Computed values

When the (100) surface plane of GaIn2Sb3 in I-4m2 (film 4.5 angstroms in thickness) is calculated with PBEsol, the mean nearest-neighbour (NN) spacing is 2.710 Å, the slab thickness d between the centres of the outermost atoms is 2.988 Å and the smallest interatomic separation is 2.613 Å. When the (010) surface of MnP-type PdSi in Pnma (3.4 Å film) is calculated with PBEsol, the electronic DOS in a window of about ±0.2 eV centered on the Fermi energy is 0.456 states/eV per atom. We ran vdW-DF-cx on Ta substituting for Nb in NbMoCo4 in F-43m (1 in 4) and found that its electronic DOS in a window of about ±0.4 eV centered on the Fermi energy is 1.645 states/eV per atom. We ran PBE on MnNiTi2O6 in R3 (remark: not the ground state) and found that its atomic volume is 10.6 Å³ per atom. We ran PBE on the (001) surface of MgTa2O6 in P42/mnm (9.2 Å film) and found that its valence band maximum below the vacuum level is 7.64 eV. When the (110) surface plane of AlRe2B2 in Cmmm (film 11.7 angstroms in thickness) is calculated with r2SCAN, the mean nearest-neighbour (NN) spacing is 2.092 Å, the slab thickness d between the centres of the outermost atoms is 10.56 Å and the smallest interatomic separation is 1.794 Å. When CuAl in P4/mmm is calculated with PET-OMAD-S (machine-learned potential), the atomic volume is 13.0 Å³ per atom. Measurements on CuAl (C2/m) find a volume of 14.03 Å³/atom (diffraction). We ran rev-vdW-DF2 on TiTaAl6 in Cmmm and found that its electronic DOS in a window of about ±0.4 eV centered on the Fermi energy is 0.318 states/eV per atom. We ran PBE on Zn4Cd4S6TeSe in Fmm2 and found that its mixing energy relative to Cd2Zn2S3Se and Cd2Zn2S3Te in the Pmm2 structure is 0.643 meV atom⁻¹. When a 2D sheet of GaIn3Se4 in Pm (2 ML) is calculated with MACE-MPA-0+D3(BJ) (machine-learned potential), the cleavage energy is 0.28 J/m². We ran PBE+D3(BJ) on a sheet of InGaSe2 in Cm (2 layers) (remark: doubtful) and found that its electron affinity (EA) is 4.42 eV. We ran PBE+D3(BJ) on TiZrTe4 in P2/m and found that its electronic DOS in a window of about ±0.4 eV centered on the Fermi energy is 0.436 states/eV per atom. We ran PBE on the (010) surface of MoP2 in Cmc21 (16.8 Å film) and found that its mean nearest-neighbour (NN) spacing is 2.280 Å, its slab thickness d between the centres of the outermost atoms is 15.74 Å and its smallest interatomic separation is 2.161 Å. We ran PBEsol on neutral antisite Ni on the Al sublattice in beta-AlNi (32 atoms/cell) and found that its electronic DOS in a window of about ±0.4 eV centered on the Fermi energy is 0.475 states/eV per atom. When the (10-10) surface of wurtzite CdSe in P63mc (15.2 Å film) is calculated with LDA, the valence band maximum below the vacuum level is 5.96 eV. Experimentally, CdSe (P63mc) has an ionisation energy of 6.62 eV (photoemission). We ran PBE on the (11-20) surface of Mg4S2SeTe in P3m1 (6.3 Å film) and found that its calculated direct band gap is 2.613 eV. We ran PBEsol on a neutral interstitial H atom in Ge-I (32-site supercell, all Δμ = 0 relative to the elemental phases) and found that its energy of formation is 1.50 eV. We ran PET-OMAD-S (machine-learned potential) on Re2Nb3Sc in Imm2 and found that its isotropic shear modulus μ (Hill approximation) is 59.56 GPa and its VRH Young's modulus is 161.7 GPa. We ran r2SCAN on PdNiSi2 in P21/m (remark: doubtful: it includes the strain energy of another functional's geometry) and found that its ΔEf is -0.47 eV/atom. When InBP2 in R3m is calculated with PBEsol, the lattice constant a is 3.629 Å and the unit-cell edge length c is 18.80 Å. We ran PBEsol on SiCO4 in C222_1 and found that its calculated band gap Eg is 6.46 eV. When the (100) surface plane of CuAu in Pmmn (film 7.0 angstroms in thickness) is calculated with PBE, the electron work function is 4.82 eV. We ran PET-OMat-S (machine-learned potential) on a neutral H interstitial in Pd in Fm-3m (27-atom cell, from the pure elements) and found that its energy of formation is -0.14 eV. When the (110) surface plane of AlYLuMg in F-43m (film 5.1 angstroms in thickness) is calculated with PBEsol, the mean nearest-neighbour (NN) spacing is 3.022 Å, the slab thickness d between the centres of the outermost atoms is 3.425 Å and the smallest interatomic separation is 2.930 Å.